Calculated properties

Within DFT-r2SCAN, Cd4Sn4Se7Te (No. 25) (remark: doubtful: it includes the strain energy of another functional's geometry) is found to have a formation energy per atom of -0.40 eV/atom.

PbSi5 (No. 42) (at p = 0.5 GPa) was studied in DFT-r2SCAN, where its average volume per atom equals 24.0 Å³ per atom.

TiTaRuCo3 (R3m) was studied in mBEEF (remark: doubtful: it includes the strain energy of another functional's geometry), where its formation energy per atom equals -0.17 eV/atom.

V6Cr5In (No. 71) was studied in DFT-PBEsol, where its shear modulus (VRH average) equals 53.01 GPa, its VRH Young's modulus equals 146.9 GPa, its ν_VRH equals 0.386, its polycrystalline P-wave velocity equals 6.196 km/s, its transverse sound velocity v_t of the polycrystalline aggregate equals 2.673 km/s and its θ_D^el equals 385.5 K.

Cu3Pt2Ni (No. 156) was studied in OFR2 (remark: doubtful: it includes the strain energy of another functional's geometry), where its formation energy per atom equals -0.02 eV/atom.

Within DFT-r2SCAN, HgAlSbS (No. 160) is found to have an average volume per atom of 27.9 Å³ per atom.

Within PBEsol+D3, CdZnGeSe4 (No. 82) ((001)-plane biaxial strain: -3%) is found to have a calculated band gap of 0.85 eV.

Ca5Bi2O2 (No. 123) ((001)-plane biaxial strain: +2.4%) was studied in DFT-r2SCAN, where its average volume per atom equals 25.1 Å³ per atom.

ordered Ti0.5Zr0.5Al2 (No. 216) was studied in PET-OMAD-S (machine-learned potential), where its bulk modulus B equals 106 GPa.

Within HSE06+D3, C10H8N2S2 (No. 14) (at p = 1 GPa) is found to have an a-axis lattice constant of 8.098 Å, a unit cell dimension b of 6.391 Å, a lattice constant c of 9.368 Å, a calculated density of 1.636 g/cm3, a mean nearest-neighbour (NN) spacing of 1.235 Å and a shortest S–neighbor distance in the first coordination shell of 1.717 Å.

Ru2Ni3PtAl6 (No. 123) was studied in DFT-PBEsol, where its bulk modulus B equals 190 GPa.

Within SevenNet-0 (machine-learned potential), L12 UAl3 (remark: not the ground state) is found to have an average volume per atom of 19.3 Å³ per atom. In experiments on UAl3 (Pm-3m), the volume is 19.23 Å³/atom (diffraction).